Computed values

| Formula | Space group | Case | Functional | Remark | Result | experiment |
|---|---|---|---|---|---|---|
| trigonal TaVSn₂S₆TeSe | P3m1, trigonal | - | vdW-DF-cx | - | theoretical E_g 0.00 eV | - |
| tetragonal Ti₂CN | P4/mmm, tetragonal | on the lattice of Zr2CN | DFT (PBE) | - | Debye temperature from elastic constants 627.0 K | - |
| monoclinic ordered W₀.₅Mo₀.₅S₀.₇₅Se₁.₂₅ | Cm, monoclinic | +2% biaxial strain in the (100) plane | r2SCAN+D3(BJ) | - | CBM effective mass 0.54 m0 | - |
| hexagonal CrMoN₂ | P6̄m2, hexagonal | - | MACE-MPA-0 (machine-learned potential) | not the ground state | C44 90.05 GPa; ν_H 0.350; longitudinal sound velocity v_l (polycrystalline) 7.585 km s⁻¹; v_t (polycrystal) 3.639 km s⁻¹; Debye temperature from elastic constants 574.2 K | - |
| orthorhombic TiBrCl | Imma, orthorhombic | - | DFT-LDA | doubtful: it includes the strain energy of another functional's geometry | formation energy -1.31 eV atom⁻¹ | - |
| tetragonal ordered ZnS₀.₂₅Se₀.₂₅Te₀.₅ | P4̄2m, tetragonal | - | PET-OMat-S (machine-learned potential) | - | atomic volume 25.6 Å³ per atom | - |
| trigonal GeNb₃C₃Sn | P3m1, trigonal | - | rVV10 | - | crystal density 5.917 g/cm3; average nearest-neighbor distance 2.203 angstrom; lattice parameter a 3.389 angstrom; unit-cell parameter c 14.28 angstrom; Nb-site bond distance averaged over the first neighbor shell 2.090 angstrom | - |
| rhombohedral NaLuS₂ | R3̄m, rhombohedral | +3% uniaxial strain along [1-100] | DFT (PBEsol) | - | theoretical E_g 2.10 eV | - |
| tetragonal ordered TiW₀.₅Mo₀.₅Al₆ | I4/mmm, tetragonal | - | DFT (PBEsol) | - | lattice parameter a 5.360 angstrom; unit-cell parameter c 16.81 angstrom; crystal density 4.810 g/cm3; average nearest-neighbor distance 2.680 angstrom; shortest Al nearest-neighbour distance 2.680 angstrom; distance from aluminum to the furthest atom in its first coordination sphere 2.837 angstrom | - |
| tetragonal Sr₃Ru₂O₇ | - | - | DFT (PBEsol) | - | atomic volume 12.9 Å³ per atom | volume = 12.96 Å³/atom (diffraction) |
| ZrTiN2 | P-6m2 | - | SCAN | - | atomic volume 10.8 Å³ per atom | - |
| ScAlN2 | P4/mmm | - | DFT (PBEsol) | doubtful | one-third of the trace of the high-frequency dielectric tensor 10.24; mean long-wavelength refractive index 3.200 | - |
| ThPd4Al8 | I4/mmm | - | PET-OMat-S (machine-learned potential) | without LO-TO splitting | highest Γ-point phonon frequency 375 cm-1 | - |
| tetragonal Ga₂AlSb₃ | I4̄m2, tetragonal | - | r2SCAN meta-GGA | - | atomic volume 29.1 Å³ per atom | - |
| orthorhombic ZrSnSi₂O₈ | Immm, orthorhombic | -3% biaxial strain in the (001) plane | DFT (PBEsol) | - | orientationally averaged effective hole mass (harmonic average) 1.573 m0; energy relative to the unstrained structure 46.40 meV atom⁻¹; direction-averaged in-plane stress σ_ip (positive for tension) -25.62 GPa | - |
| trigonal HfO₂ | P3̄m1, trigonal | - | PBE+D3(BJ) | - | formation energy -3.36 eV atom⁻¹ | HfO2 (phase not stated): formation enthalpy = -271 kcal/mol, or -3.92 eV/atom (298 K) |
| trigonal Ga₂NP | P3m1, trigonal | at 2.5 GPa | SevenNet-l3i5 (machine-learned potential) | - | atomic volume 15.8 Å³ per atom | - |
| monoclinic Hf₂TiNbO₈ | Cm, monoclinic | - | PW91 | doubtful | N(E) within ~0.4 eV of E_F 0.271 states/eV per atom; spin polarisation in the vicinity of the Fermi level 67.45 % | - |
| PdO | Fm-3m | - | DFT (PBEsol) | - | incompressibility 205 GPa | - |
| rhombohedral ordered Sn₀.₅Ge₀.₅S₀.₅Te₀.₅ | R3m, rhombohedral | - | SCAN | - | CBM effective mass 0.23 m0 | - |
| orthorhombic Ir₃Co₅ | Fmm2, orthorhombic | - | SevenNet-0 (machine-learned potential) | - | formation energy 0.06 eV atom⁻¹ | - |
| hexagonal TiWN₂ | P6̄m2, hexagonal | - | DFT (PBEsol) | - | N(E) within ~0.2 eV of E_F 0.226 states/eV per atom; average band velocity magnitude at E_F 2.380 10⁵ m/s; direction-averaged Drude plasma frequency 1.952 eV; ħω_p,ab 2.221 eV; ħω_p,c 1.252 eV; orientation-averaged ρλ product 34.58 10⁻¹⁶ Ω m² | - |
| monoclinic YSc₃In₂N₆ | Cm, monoclinic | -0.75% uniaxial strain along [100] | MACE-MPA-0 (machine-learned potential) | - | atomic volume 12.4 Å³ per atom | - |
| rhombohedral Ti₂NbVN₄ | R3m, rhombohedral | -3% biaxial strain in the (10-10) plane | GFN1-xTB (tight binding) | doubtful: it relaxed to a cell whose proportions differ from the given one's by over 8% | energy relative to the unstrained structure 15.85 meV atom⁻¹; direction-averaged in-plane stress σ_ip (positive for tension) -11.93 GPa | - |